Crystal	Space group	Theory	Result	expt.
Tl$_{2}$YNpCl$_{8}$	P2/m	r²SCAN+rVV10	electron effective mass m$_{n}$* (density of states) 7.9 m_0; CB effective density of states at 300 K 5.6e+20 cm^-3; energy separation to the next conduction band of the same spin 0.05 eV; separation between the spin-up and spin-down conduction band minima 0.46 eV; effective hole mass 42 m_0; m$_{dh}$* 10 m_0	-
BaCa2V2O8	R-3	r²SCAN	electron effective mass m$_{n}$* (density of states) 14 m_0; CB effective density of states at 300 K 1.3e+21 cm^-3; spacing of the two lowest CBs 0.03 eV; effective hole mass 5.6 m_0; m$_{dh}$* 18 m_0; N$_{v}$ at 300 K 1.9e+21 cm^-3	-
Sc2Ru3Ga	R-3m	r²SCAN	plasma frequency ω$_{p}$ 4.08 eV; rms band velocity at the Fermi level 4.10 ×10⁵ m/s; ρλ 13.0 ×10⁻¹⁶ Ω m²; lowest Drude plasma frequency 3.83 eV; maximum plasma frequency 4.53 eV; product of resistivity and electron mean free path along the most favourable axis 12.4 ×10⁻¹⁶ Ω m²	-
C$_{12}$H$_{22}$CaO$_{14}$	C2	r²SCAN+rVV10	average atomic basin volume of calcium from Bader analysis 11.1 Å^3; average atomic basin volume of hydrogen from Bader analysis 4.1 Å^3; average atomic basin volume of carbon from Bader analysis 6.0 Å^3; average atomic basin volume of oxygen from Bader analysis 14.9 Å^3	-
La$_{2}$Pd$_{2}$Zn	P4/mbm	r²SCAN	real part of the dielectric constant at a wavelength of 633 nm -6.8; dielectric loss factor ε″ at 633 nm wavelength 14	-
Cr$_{3}$O$_{4}$	I4$_{1}$/amd	r²SCAN+U shifted to the HSE06 gap	refractive index in the long-wavelength limit 2.26; high-frequency dielectric constant ε$_{∞}$ 5.11; index of refraction at 589 nm 2.38; optical birefringence (λ → ∞) 0.002; 589 nm birefringence 0.009; constringence 12	-
Sc2PtZn	P4/mmm	r²SCAN	abs. cross section per particle volume (small sphere in water, 400–700 nm) 24 μm²/μm³; abs. cross section per particle volume (small sphere in water, 700–1350 nm) 7.2 μm²/μm³	-
Mg$_{2}$Ni$_{2}$Sn	Immm	r²SCAN	450 nm reflectance 51 %; 550 nm reflectance 50 %; 633 nm reflectance 54 %; 650 nm reflectance 55 %	-
Sr$_{2}$AuIn$_{2}$	Amm2	r²SCAN	unscreened Drude plasma frequency ħω_p 4.34 eV; lowest unscreened intraband plasma energy over electric-field directions 2.96 eV; lowest plasmon frequency 10.49 eV; localized surface plasmon resonance quality factor −ε$_{1}$/ε$_{2}$ at 633 nm 0.73; solar absorptance of an opaque sample 37 %; visible transmittance T$_{vis}$ at a film thickness of 10 nm 47 %	-
U$_{3}$O$_{8}$	Cmmm	r²SCAN+U	volume 15.4 Å3/atom	U3O8 (C222): volume 15.08 Å³/atom (diffraction)
Pt$_{2}$CoAl	I4/mmm	r²SCAN	Im ε$_{inter}$ at ħω = 0.5 eV 20; Im ε$_{inter}$ at ħω = 0.75 eV 23; Im ε$_{inter}$ at ħω = 1 eV 23; Im ε$_{inter}$ at ħω = 1.25 eV 23; Im ε$_{inter}$ at ħω = 1.5 eV 25; Im ε$_{inter}$ at ħω = 2 eV 24	-
C$_{2}$H$_{7}$CuNO$_{6}$P$_{2}$	P2$_{1}$/c	HSE	calculated E$_{gap}$ 4.40 eV	-